Simulation summary

GGA-PBEsol predicts that Zn2WGeO6 (space group R3) has a computed minimum direct energy gap of 1.659 eV.
GGA-PBEsol predicts that ScTlSe2 (space group R-3m) (-1.2% [0001] uniaxial strain) (remark: doubtful: the gap is so narrow that the bands may be inverted) has a harmonic mean of the directional hole effective masses of 0.205 m₀.
GGA-PBE gives wurtzite CdTe (space group P63mc) ((0001)-plane biaxial strain: -2%) an a-axis lattice constant of 4.582 Å, a unit-cell parameter c of 7.781 Å, a density ρ of 5.634 g/cm^3, a mean nearest-neighbour (NN) spacing of 2.839 Å, a shortest Te–neighbor distance in the first coordination shell of 2.839 Å and a largest Te–ligand distance in the first coordination shell of 2.861 Å. In experiments on unstrained CdTe (P63mc), a = 4.57, c = 7.47 Å. In experiments on unstrained CdTe (wurtzite, P63mc), the density is 5.9 g/cm³ (300 K).
GGA-PBEsol predicts that B1 VC ((001)-plane biaxial strain: +1.6%) has a lowest q = 0 optical phonon frequency ν_opt (minus sign if imaginary) of 517.1 1/cm.
GGA-PBE gives delta′-NbN (space group P63/mmc) a cell volume per atom of 11 A^3/atom. In experiments on it, the volume is 10.55 Å³/atom (diffraction).
AM05 predicts that Sr2TiRuO6 (space group P4/mmm) has a magnetic moment of 0.0 Bohr magnetons per atom.
PET-MAD-S 1.6+D3(BJ) (machine-learned potential) gives ordered Mg0.5Zn0.5SiN2 (space group Pc) ((001)-plane biaxial strain: -1%) a cell volume per atom of 10 A^3/atom.
GGA-PBEsol predicts that ordered AgTa0.5Nb0.5O3 (space group Amm2) has a density ρ of 5.824 g/cm^3, a mean nearest-neighbour (NN) spacing of 1.954 Å, an a-axis lattice constant of 5.622 Å, a lattice parameter b of 7.028 Å, a unit-cell parameter c of 8.450 Å and an avg. NN distance at the Ag site (4 neighbors) of 2.290 Å.
SevenNet-0 (machine-learned potential) gives In2AlAs2Sb (space group P3m1) (P = 4 GPa) a lowest q = 0 optical phonon frequency ν_opt (minus sign if imaginary) of 29.80 1/cm.
vdW-DF-cx predicts that RuIrPtNi (space group Pmmm) has a near-Fermi-level density of states (DOS, window half-width ≈ 0.2 eV) of 1.647 states/eV per atom and a ⟨v_F⟩ of 2.888 10⁵ m/s.
PET-OMat-S (machine-learned potential) gives Y2Sc4AlN7 (space group R3m) a G_H of 122.7 GPa, a Hill-averaged Young's modulus of 300.9 GPa, a second-order elastic constant C11 of 351.9 GPa, a second-order elastic constant C12 of 112.2 GPa, a second-order elastic constant C13 of 82.36 GPa and a second-order elastic constant C33 of 390.5 GPa.
MACE-MPA-0 (machine-learned potential) gives ordered In0.5Ga0.5AlO3 (space group R3) ((0001)-plane biaxial strain: +2.4%) an energy difference ΔE with respect to the unstrained lattice of 15.04 meV atom⁻¹ and an average in-plane stress (σ_xx + σ_yy)/2 (tensile > 0) of 9.623 GPa.
GGA-PBEsol gives α-LiAlO2 (space group R-3m) (-1.5% uniaxial strain along [0001]) a cell volume per atom of 8 A^3/atom. In the lab, unstrained LiAlO2 (P41212) shows a volume of 10.43 Å³/atom (345 K, diffraction).
WC gives Hf3ZrO8 (space group I-42m) a computed electronic band gap of 4.4 eV.
GGA-PBEsol gives TiHfCN (space group P4/mmm) (-1% biaxial strain in the (001) plane) an out-of-plane strain normal to (001) of 0.390 %.
GGA-PBEsol gives ordered Sc0.5In0.5N (space group P4/mmm) (remark: doubtful) an average high-frequency dielectric constant of 10.49.
PET-OMat-S (machine-learned potential) predicts that Ni3Cu3Sn2 (space group Pmm2) (+2% biaxial strain in the (100) plane) has an energy difference ΔE with respect to the unstrained lattice of 6.717 meV atom⁻¹ and an average in-plane stress (σ_xx + σ_yy)/2 (tensile > 0) of 3.749 GPa.
HSE gives ZnTiNiO4 (space group Imma) a computed electronic band gap of 2.6 eV.
PBE+U gives SrNiCO4 (space group Ccc2) a cell volume per atom of 15 A^3/atom.
GGA-PBE predicts that Cu3In2AlO6 (space group C2/m) has a formation enthalpy of -1.4 eV atom⁻¹.
PET-OMat-S (machine-learned potential) predicts that Mn2NiAgSb2 (space group R3m) has a lowest q = 0 optical phonon frequency ν_opt (minus sign if imaginary) of 59.28 1/cm.
GGA-PBE gives ordered Na0.5Li1.5Se (space group Cmme) (remark: doubtful) a harmonic mean of the directional hole effective masses of 2.041 m₀.
PET-OMat-S (machine-learned potential) predicts that CuPt-ordered In0.5Ga0.5Sb ((0001)-plane biaxial strain: +2%, cell clamped out of plane) has a lowest q = 0 optical phonon frequency ν_opt (minus sign if imaginary) of 33.39 1/cm.
GW (G₀W₀@PBE) predicts that ordered Hf0.5Ti0.5GeO4 (space group C2/m) ((010)-plane biaxial strain: +2%) has a computed electronic band gap of 3.1 eV.